Simulation summary

r2SCAN gives CuNi4O5 (space group C2, monoclinic) a largest atomic moment of 1.57 μB and a magnetisation of 0.00 T.
r2SCAN gives NpNiB4 (space group I4/mmm, tetragonal) (remark: the magnetic order is undecided) a largest atomic moment of 3.37 μB, a magnetisation of 0.77 T and a size of the spin polarisation at Fermi level of 10 %.
r2SCAN+U gives BaDyFe4O7 (space group C2, monoclinic) (remark: 4f moments left out) a largest atomic moment of 3.54 μB, a magnetisation of 0.00 T and a lead of parallel spins over the best other order of -47 meV per magnetic atom.
r2SCAN gives WCrRe2B2 (space group Fmm2, orthorhombic) a largest atomic moment of 1.49 μB, a magnetisation of 0.23 T, a size of the spin polarisation at Fermi level of 16 % and a lead of parallel spins over the best other order of 22 meV per magnetic atom.
r2SCAN gives SrCa2Mn2O7 (space group I4/mmm) a largest atomic moment of 2.38 μB, a magnetisation of 0.00 T and a lead of parallel spins over the best other order of -85 meV per magnetic atom.
r2SCAN+U predicts that Mn2ScNbO6 (space group R3, rhombohedral) has a largest atomic moment of 4.19 μB, a magnetisation of 0.00 T and a lead of parallel spins over the best other order of -26 meV per magnetic atom.
r2SCAN predicts that TcCl3 (space group R-3c) has a largest atomic moment of 1.42 μB, a magnetisation of 0.00 T, a size of the spin polarisation at Fermi level of 0.0 % and a lead of parallel spins over the best other order of -39 meV per magnetic atom.
r2SCAN+rVV10 predicts that CsFeSnS3 (space group Cmcm) has a largest atomic moment of 3.36 μB, a magnetisation of 0.00 T and a lead of parallel spins over the best other order of -147 meV per magnetic atom.
r2SCAN gives CoPO4 (cobalt(III) phosphate) (space group P3121, trigonal) a largest atomic moment of 2.84 μB, a magnetisation of 0.00 T and a lead of parallel spins over the best other order of -12.7 meV per magnetic atom. Experiment gives CoPO4 (Pnma) an ordered moment of 3.1 μB (for Co, neutron powder diffraction).
r2SCAN gives NaFe3O2N2 (space group Pc, monoclinic) a largest atomic moment of 3.47 μB, a magnetisation of 0.00 T and a lead of parallel spins over the best other order of -603 meV per magnetic atom.
r2SCAN predicts that CaLaCoO4 (space group P4/mmm, tetragonal) (remark: the magnetic order is undecided) has a largest atomic moment of 0.08 μB, a magnetisation of 0.01 T, a size of the spin polarisation at Fermi level of 68 % and a lead of parallel spins over the best other order of 3 meV per magnetic atom.
r2SCAN predicts that LaAcTi2O6 (space group R32, rhombohedral) has a largest atomic moment of 0.63 μB, a magnetisation of 0.18 T, a size of the spin polarisation at Fermi level of 99 % and a lead of parallel spins over the best other order of 4.3 meV per magnetic atom.
r2SCAN gives ZnVO3 (space group Pnma) a largest atomic moment of 0.71 μB, a magnetisation of 0.20 T and a lead of parallel spins over the best other order of 1 meV per magnetic atom.
r2SCAN gives FeCo7H (space group F-43m, cubic) a largest atomic moment of 3.05 μB, a magnetisation of 1.98 T, a size of the spin polarisation at Fermi level of 54 % and a lead of parallel spins over the best other order of 213 meV per magnetic atom.
r2SCAN predicts that TiFe2P2 (space group P-3m1, trigonal) has a largest atomic moment of 1.80 μB, a magnetisation of 0.00 T, a size of the spin polarisation at Fermi level of 0.0 % and a lead of parallel spins over the best other order of -32 meV per magnetic atom.
r2SCAN+U+rVV10 gives Cs3Mo2HBr8 (space group Cm, monoclinic) a largest atomic moment of 1.43 μB and a magnetisation of 0.00 T.
r2SCAN+U predicts that V4O4(OH) (space group Cm, monoclinic) has a largest atomic moment of 2.05 μB, a magnetisation of 0.03 T, a size of the spin polarisation at Fermi level of 7 % and a lead of parallel spins over the best other order of -211 meV per magnetic atom.
r2SCAN+U predicts that MnAs (manganese arsenide) (space group P63/mmc, hexagonal) has a largest atomic moment of 4.18 μB, a magnetisation of 1.24 T, a size of the spin polarisation at Fermi level of 91 % and a lead of parallel spins over the best other order of 131.9 meV per magnetic atom. In experiments on it, the ordered moment is 3.4 μB (NiAs type, for Mn) and the saturation magnetisation is 0.842 T (hexagonal).
r2SCAN+U predicts that V2OF5 (space group C2, monoclinic) (remark: the magnetic order is undecided) has a largest atomic moment of 1.16 μB, a magnetisation of 0.35 T and a lead of parallel spins over the best other order of 0.0 meV per magnetic atom.
r2SCAN predicts that VPd3 (space group Pm-3m, cubic) has a largest atomic moment of 1.95 μB, a magnetisation of 0.00 T, a size of the spin polarisation at Fermi level of 0.0 % and a lead of parallel spins over the best other order of -46 meV per magnetic atom.
r2SCAN predicts that MnHg (space group Pnma, orthorhombic) has a largest atomic moment of 4.22 μB, a magnetisation of 0.00 T, a size of the spin polarisation at Fermi level of 0.0 % and a lead of parallel spins over the best other order of -79 meV per magnetic atom. In the lab, MnHg (Pm-3m) shows an ordered moment of 3.7 μB (powder, for Mn, neutron diffraction).
r2SCAN gives Cu3Mn4IrO12 (space group P1, triclinic) (remark: the magnetic order is undecided) a largest atomic moment of 3.24 μB, a magnetisation of 0.24 T and a lead of parallel spins over the best other order of -26 meV per magnetic atom.
r2SCAN gives CuNi2(HPO4)2(OH)2 (space group P21/c) a largest atomic moment of 1.67 μB, a magnetisation of 0.00 T and a lead of parallel spins over the best other order of -9 meV per magnetic atom.
r2SCAN+U+rVV10 predicts that Mn12F23 (space group Cmmm, orthorhombic) (remark: the magnetic order is undecided) has a largest atomic moment of 4.26 μB, a magnetisation of 0.00 T and a lead of parallel spins over the best other order of -12 meV per magnetic atom.